Simulation summary

| formula | symmetry | theory | remark | theoretical band gap including spin-orbit coupling [eV] | experiment |
|---|---|---|---|---|---|
| Ta8Zn | I4/mmm | r2SCAN | - | 0.00 | - |
| In2Se | C2/m | HSE06 | - | 0.00 | - |
| U₄C₂N | R3̄m | r2SCAN | - | 0.00 | - |
| FeRuIr6 | P4/mmm | r2SCAN | - | 0.00 | - |
| Ti6Pd5Au | Immm | r2SCAN | - | 0.00 | - |
| AgIn₆Sn | P1̄ | r2SCAN | - | 0.00 | - |
| HfCu₂Zn₁₀ | Fmmm | r2SCAN | - | 0.00 | - |
| La₂Ir₃CuAs₄ | P4̄m2 | r2SCAN | - | 0.00 | - |
| Mg₄RhPt₂Au | R3̄m | r2SCAN | - | 0.00 | - |
| HfZr₃Al₈ | R3m | r2SCAN | - | 0.00 | - |
| PdSnSb | P2₁/c | HSE06 | - | 0.00 | - |
| Ca₂Pd₂Sn | Fdd2 | HSE06 | - | 0.00 | - |
| TaTe₂ (tantalum ditelluride) | P6̄m2 | r2SCAN+rVV10 | - | 0.00 | TaTe2 (C2/m): band gap = 0 eV (metallic, no gap) |
| LaMgAuGa | F4̄3m | r2SCAN | - | 0.00 | - |
| SnAsN | P21/c | HSE06 | - | 0.00 | - |
| Hf₈RuTe₆ | Pmmn | r2SCAN | - | 0.00 | - |
| LaAc3Al4O12 | R-3m | HSE06 | - | 5.20 | - |
| CaPd₂SbH | Cmcm | r2SCAN | - | 0.00 | - |
| Cs4PmAc3S8 | R-3m | HSE06 | 4f levels left out | 3.30 | - |
| Y₆PtS₅ | C2/m | HSE06 | - | 0.00 | - |
| BaSrIn₂Sn₂ | P6₃/mmc | r2SCAN | - | 0.00 | - |
| BiPtTe | P2₁/m | HSE06 | - | 0.00 | BiPtTe (pyrite type): band gap = 0 eV (a metal, no gap) |
| La₂ScSb₃ | C2/m | HSE06 | - | 0.00 | - |
| Ba2SnSbS5 | Cmc21 | HSE06 | - | 0.00 | - |